We ran DFT-r2SCAN on Ba4HfGe3O12 in P4/mmm (remark: without LO-TO splitting) and found that its highest-frequency Γ mode without LO–TO splitting is 771 cm-1.
When YAu in Cmcm is calculated with DFT-HSE06 (remark: without LO-TO splitting), the highest-frequency Γ mode without LO–TO splitting is 153 cm-1.
When 3R-LaCuO2 (+2.4% biaxial strain parallel to (0001), zero out-of-plane strain) is calculated with DFT-PBEsol (remark: without LO-TO splitting), the highest-frequency Γ mode without LO–TO splitting is 624 cm-1. Experiment gives unstrained LaCuO2 (3-layer polytype, R-3m) a highest zone-centre phonon of 652 cm⁻¹ (powder, Raman).
When Ni2AuGa in P4/mmm ((001) biaxial strain, ε = +2.4%) is calculated with DFT-PBEsol (remark: without LO-TO splitting), the highest-frequency Γ mode without LO–TO splitting is 237 cm-1.
We ran PET-MAD-S 1.6+D3(BJ) (machine-learned potential) on ordered In0.25Al0.75Sb0.5As0.5 in Cm (+1.6% biaxial strain parallel to (010), zero out-of-plane strain) (remark: without LO-TO splitting) and found that its highest-frequency Γ mode without LO–TO splitting is 342 cm-1.
We ran DFT-HSE06 on MgRh5 in R32 (at 3 GPa) (remark: without LO-TO splitting) and found that its highest-frequency Γ mode without LO–TO splitting is 340 cm-1.
When ordered Mg0.2Hg0.8S0.2Te0.8 in Imm2 is calculated with MACE-MPA-0 (machine-learned potential) (remark: without LO-TO splitting), the highest-frequency Γ mode without LO–TO splitting is 254 cm-1.
When InNiVBr6 in P312 is calculated with DFT-r2SCAN (remark: not the ground state; without LO-TO splitting), the highest-frequency Γ mode without LO–TO splitting is 223 cm-1.
We ran DFT-PBEsol on MgCd2SeTe2 in Cm (remark: without LO-TO splitting) and found that its highest-frequency Γ mode without LO–TO splitting is 278 cm-1.
We ran DFT-r2SCAN on HfPdAgAl in F-43m (at 5 GPa) (remark: without LO-TO splitting) and found that its highest-frequency Γ mode without LO–TO splitting is 242 cm-1.
When tetragonal SrRuO3 in I4/mcm (uniaxially strained by -2% along [001]) is calculated with MACE-MPA-0 (machine-learned potential) (remark: without LO-TO splitting), the highest-frequency Γ mode without LO–TO splitting is 638 cm-1.
When ordered AgGaS1.5Te0.5 in C2 ((001) biaxial strain, ε = +3%) is calculated with DFT-HSE06 (remark: without LO-TO splitting), the highest-frequency Γ mode without LO–TO splitting is 324 cm-1.
We ran rVV10 on NbS2IBr in P-1 (remark: without LO-TO splitting) and found that its highest-frequency Γ mode without LO–TO splitting is 549 cm-1.
We ran PET-OMAD-S (machine-learned potential) on AgCuAl6 in Fm-3m (remark: without LO-TO splitting) and found that its highest-frequency Γ mode without LO–TO splitting is 359 cm-1.
We ran PET-MAD-S 1.6 (machine-learned potential) on ordered MgAs0.5P3.5 in P1 (+2% biaxial strain parallel to (001), zero out-of-plane strain) (remark: without LO-TO splitting) and found that its highest-frequency Γ mode without LO–TO splitting is 449 cm-1.
When ordered ZnS0.5Te0.5 in P3m1 is calculated with PET-MAD-S 1.6 (machine-learned potential) (remark: without LO-TO splitting), the highest-frequency Γ mode without LO–TO splitting is 326 cm-1.
When Pt2NiGa in P4/mmm is calculated with HSE12s (remark: doubtful: the run may have ended in a false, metastable or unconverged electronic or spin state; without LO-TO splitting), the highest-frequency Γ mode without LO–TO splitting is 218 cm-1.
We ran DFT-PBEsol on SrPbF6 in R-3 (remark: without LO-TO splitting) and found that its highest-frequency Γ mode without LO–TO splitting is 502 cm-1.
When Ru3AgNi2 in P3m1 is calculated with PET-OMat-S (machine-learned potential) (remark: without LO-TO splitting), the highest-frequency Γ mode without LO–TO splitting is 274 cm-1.
When CrCuTe4 in P2/m is calculated with DFT-PBEsol (remark: without LO-TO splitting), the highest-frequency Γ mode without LO–TO splitting is 249 cm-1.
We ran DFT-r2SCAN on HCl in P63mc (remark: without LO-TO splitting) and found that its highest-frequency Γ mode without LO–TO splitting is 2889 cm-1. Experiment gives HCl (Cmc21) a highest zone-centre phonon of 2748 cm⁻¹ (77 K, vibrational spectroscopy).
When FeRhCoSi in F-43m (uniaxially strained by +2% along [001]) is calculated with DFT-r2SCAN (remark: without LO-TO splitting), the highest-frequency Γ mode without LO–TO splitting is 292 cm-1.
When CuPN2 in I-42d is calculated with GAM (remark: without LO-TO splitting), the highest-frequency Γ mode without LO–TO splitting is 1039 cm-1.
When HfS2 in P63mc is calculated with vdW-DF3-opt2 (remark: without LO-TO splitting), the highest-frequency Γ mode without LO–TO splitting is 328 cm-1. In experiments on HfS2 (1T, P-3m1), the highest zone-centre phonon is 337.4 cm⁻¹ (single crystal, 300 K, Raman scattering).